Simulation summary

When rhombohedral Ni3C (R-3c) (+1% uniaxial deformation along [11-20]) is calculated with HSEsol, the calculated E_g is 0.0 eV.
When trigonal Hg2Cd4SeTe5 (P3m1) is calculated with hybrid DFT (HSE06), the calculated E_g is 0.7 eV.
When cubic Cu7Si (Fm-3m) (+1% uniaxial deformation along [110]) is calculated with hybrid DFT (HSE06), the calculated E_g is 0.0 eV.
We ran DD-r2SCANH+SOC on trigonal BeCd2Te3 (P3m1) (-2.4% (0001) biaxial strain) and found that its calculated E_g is 1.8 eV.
We ran hybrid DFT (HSE06) on rhombohedral NaSnAs (R3m) and found that its calculated E_g is 0.8 eV. Measurements on NaSnAs (P63mc) find a band gap of 0.65 eV (powder, diffuse reflectance).
We ran hybrid DFT (HSE06) on rhombohedral SrGaB2O6 (R-3) ((0001) biaxial strain, ε_∥ = +1%, ε_⊥ = 0) and found that its calculated E_g is 0.0 eV.
We ran r2SCAN0 on orthorhombic Na2SiP2 (Ibam) and found that its calculated E_g is 2.4 eV.
We ran LDA (VWN) on tetragonal MoRh3Al2 (P4/mmm) and found that its calculated E_g is 0.0 eV.
We ran hybrid DFT (HSE06) on In3Al3Sb2As4 (P3m1) (-2% biaxial strain in the (11-20) plane) and found that its calculated E_g is 0.9 eV.
When orthorhombic HgV2O6 (Amm2) is calculated with DFT-LDA, the calculated E_g is 1.1 eV.
When monoclinic SrCa2PbTeSe3 (Pm) is calculated with evGW0@r2SCAN, the calculated E_g is 3.2 eV.
We ran hybrid DFT (HSE06) on Y2ZrC2N (C2/m) and found that its calculated E_g is 0.0 eV.
We ran HSE03 on tetragonal Sr2PtAgN (P4/mmm) and found that its calculated E_g is 0.0 eV.
When rhombohedral LuCaPO (R-3m) is calculated with DFT (PBEsol), the calculated E_g is 1.4 eV.
We ran DFT (PBEsol) on tetragonal Na2PbGeTe4 (I-42m) and found that its calculated E_g is 0.1 eV.
We ran DFT-LDA on YGa3N4 (Pmm2) (on the lattice of InGa3N4) and found that its calculated E_g is 1.6 eV.
When Se (C2) is calculated with hybrid DFT (HSE06) (remark: doubtful: the result may owe much to the strain of another method's geometry), the calculated E_g is 1.1 eV. Experiment gives Se (trigonal) a band gap of 1.8 eV (300 K, direct).
We ran hybrid DFT (HSE06) on rhombohedral B2PSb (R3m) and found that its calculated E_g is 0.9 eV.
When monoclinic MgBeH2F2 (C2) is calculated with mTASK, the calculated E_g is 10.8 eV.
When rhombohedral ordered AlAs0.5P0.5 (R3m) is calculated with B3PW91, the calculated E_g is 2.5 eV.
We ran hybrid DFT (HSE06) on rhombohedral Y3ScO6 (R-3) (+2% uniaxial deformation along [11-20]) and found that its calculated E_g is 6.2 eV.
When K2Li2SSe (P4mm) is calculated with hybrid DFT (HSE06), the calculated E_g is 3.8 eV.
We ran hybrid DFT (HSE06) on Hg3Zn3Se4Te2 (Cm) (at 1.5 GPa) and found that its calculated E_g is 0.8 eV.
When CuNiGe4 (R-3m) is calculated with DFT (PBEsol), the calculated E_g is 0.0 eV.
When orthorhombic Sb2Se3 (Pnma) is calculated with evGW0@r2SCAN, the calculated E_g is 1.4 eV. Measurements on it find a band gap of 1.2 eV (300 K).
We ran PBEsol+SOC on orthorhombic ordered Sn0.25Si0.25Ge0.5 (Fmm2) (+4.5% (010) biaxial strain) and found that its calculated E_g is 0.0 eV.
When cubic TiIrCoAl (F-43m) (at 4 GPa) is calculated with r2SCAN+rVV10, the calculated E_g is 0.0 eV.
We ran GLLB-SC on cubic CaZrF6 (Fm-3m) (+1.6% (001) biaxial strain) and found that its calculated E_g is 11.6 eV.
We ran DFT-LDA on triclinic Au2HPS4 (P1) and found that its calculated E_g is 2.2 eV.
We ran HSE12 on tetragonal Ti2Zr2N (P4/mmm) and found that its calculated E_g is 0.0 eV.
We ran hybrid DFT (HSE06) on monoclinic Sn7S2Se2Te3 (C2/m) (same cell size and shape as Pb7S2Se2Te3) and found that its calculated E_g is 0.2 eV.
When trigonal HfSeTe (P3m1) (+1.2% uniaxial deformation along [11-20]) is calculated with DFT-LDA, the calculated E_g is 0.0 eV.